First-principles data

Q: What does r2SCAN give for ZnFe₂TcO₆ (zinc iron technetium oxide) in R3̄, rhombohedral?
A: The atomic volume is 10.5 Å3/atom.

Q: What does PBE give for Ag₂HgF₁₂ (silver mercury fluoride) in R3̄, rhombohedral?
A: The atomic volume is 17.1 Å3/atom.

Experiment gives RbF (Fm-3m) a volume of 22.43 Å³/atom (diffraction).
Task: estimate the r2SCAN+U+rVV10 result for rock-salt RbF in Fm-3m.
Answer: atomic volume 21.8 Å3/atom

Task: estimate the r2SCANh result for gamma-Ag₂WO₄ in Fd3̄m, cubic.
Answer: atomic volume 14.6 Å3/atom

Task: estimate the r2SCAN result for LaAlTiO5 in C2/m.
Answer: atomic volume 10.9 Å3/atom

Task: estimate the HSE06+D3 result for HfS₂ (hafnium sulfide) in P6₃/mmc, hexagonal.
Answer: atomic volume 21.2 Å3/atom

In the lab, BaZnGe (P63/mmc) shows a volume of 27.68 Å³/atom (diffraction).
Q: What does r2SCAN give for BaZnGe (barium zinc germanide) in P6₃/mmc, hexagonal?
A: The atomic volume is 27.6 Å3/atom.

Task: estimate the r2SCAN+rVV10 result for BaPbBr₄ (barium lead bromide) in P1̄, triclinic.
Answer: atomic volume 34.6 Å3/atom

Task: estimate the r2SCAN+rVV10 result for Tl₃SrBr₅ (thallium strontium bromide) in P2₁2₁2₁, orthorhombic.
Answer: atomic volume 32.6 Å3/atom

Task: estimate the r2SCAN result for LiCuFe₂S₄ (lithium copper iron sulfide) in P1̄, triclinic.
Answer: atomic volume 19.0 Å3/atom

Q: What does PBE give for Y₂Ta₃Si₄ (yttrium tantalum silicide) in P2₁/c, monoclinic?
A: The atomic volume is 17.9 Å3/atom.

Q: What does HSE06 give for Na₃SeS₂ in P6̄2m, hexagonal?
A: The atomic volume is 23.9 Å3/atom.

Task: estimate the r2SCAN result for Al3BC3 in P63/m.
Answer: atomic volume 9.6 Å3/atom

Task: estimate the PBE result for Li5AlSi2 in Pmmn.
Answer: atomic volume 16.3 Å3/atom

Task: estimate the r2SCAN+U result for Rb₃Ni₂F₈ (rubidium nickel fluoride) in Pmma, orthorhombic.
Answer: atomic volume 16.0 Å3/atom

Q: What does r2SCAN give for Pb₄MnS₅ (lead manganese sulfide) in Pmmn, orthorhombic?
A: The atomic volume is 26.4 Å3/atom.